Computed values

Q: What does DFT-PBEsol give for CsRbKSb (space group F-43m)?
A: The atomic volume is 41 Å³ per atom.

Q: What does r2SCAN-L give for intermetallic Mg2Cu3Bi (space group R-3m)?
A: The atomic volume is 19 Å³ per atom.

Task: estimate the r2SCAN+D3(BJ) result for MgAl2Se4 (magnesium aluminum selenide) (space group R-3m).
Answer: atomic volume 24 Å³ per atom

Task: estimate the DFT-HSE06 result for intermetallic CaRh3Ga2 (space group P6/mmm).
Answer: atomic volume 17 Å³ per atom

Q: What does DFT-r2SCAN give for AuGeBi (space group P3m1)?
A: The atomic volume is 24 Å³ per atom.

Task: estimate the optPBE-vdW result for In4BAs4Sb (space group R3m) (at 3 GPa).
Answer: atomic volume 27 Å³ per atom

Q: What does PET-OMat-S (machine-learned potential) give for Hf2VC2 (space group R-3m)?
A: The atomic volume is 13 Å³ per atom.

Task: estimate the PET-OMat-S (machine-learned potential) result for Sn3PbS8 (space group R-3).
Answer: atomic volume 27 Å³ per atom

Q: What does DFT-PBEsol give for LiNi2Sb (lithium nickel antimonide) (space group Fm-3m)?
A: The atomic volume is 13 Å³ per atom.

Q: What does DFT-PBEsol give for herzenbergite (SnS) (ε_biax = -2.4% in the (010) plane) (remark: doubtful: it relaxed to a cell whose proportions differ from the given one's by over 8%)?
A: The atomic volume is 23 Å³ per atom.
As measured, unstrained SnS (Pnma) has a volume of 24.19 Å³/atom (diffraction).

Q: What does DFT (LDA) give for Nb3Rh (space group P4/mmm)?
A: The atomic volume is 16 Å³ per atom.
In experiments on Nb3Rh (Pm-3n), the volume is 16.73 Å³/atom (diffraction).

Q: What does DFT-HSE06 give for Sr2Ni2Ru2Si3Ge (space group C2) (+1.5% biaxial strain in the (001) plane)?
A: The atomic volume is 18 Å³ per atom.

Task: estimate the DFT-PBEsol result for Ga3AlPAs3 (space group Amm2).
Answer: atomic volume 22 Å³ per atom

Q: What does PET-MAD-S 1.6 (machine-learned potential) give for In3Al2PAs4 (space group R3m)?
A: The atomic volume is 26 Å³ per atom.

Q: What does WC give for La3SbAs2 (space group Immm)?
A: The atomic volume is 30 Å³ per atom.

Task: estimate the DFT-r2SCAN result for Ba2HfS2Se2 (space group I4/mmm).
Answer: atomic volume 29 Å³ per atom

Q: What does DFT-r2SCAN give for YScGe2 (space group Pm)?
A: The atomic volume is 21 Å³ per atom.

Q: What does DFT-HSE06 give for MgNi3S4 (magnesium nickel sulfide) (space group P-43m)?
A: The atomic volume is 17 Å³ per atom.

Task: estimate the r2SCAN+rVV10 result for MoN2F4 (space group P-1).
Answer: atomic volume 16 Å³ per atom

Q: What does rVV10 give for γ-GaSe (space group R3m) (+1.6% uniaxial strain along [11-20])?
A: The atomic volume is 26 Å³ per atom.
Measurements on unstrained GaSe (P63/mmc) find a volume of 24.24 Å³/atom (diffraction).

Task: estimate the DFT-r2SCAN result for KAgF2 (potassium silver fluoride) (space group P6_3/mmc) (ε_biax = -3% in the (11-20) plane).
Answer: atomic volume 16 Å³ per atom

Task: estimate the DFT-r2SCAN result for In4GeS3 (space group I4/mmm) (-1% [100] uniaxial strain).
Answer: atomic volume 22 Å³ per atom

Q: What does DFT-r2SCAN give for HfMoN (hafnium molybdenum nitride) (space group P4/nmm)?
A: The atomic volume is 13 Å³ per atom.

Task: estimate the r2SCAN+D3(BJ) result for SnSiSSe3 (space group P3m1).
Answer: atomic volume 23 Å³ per atom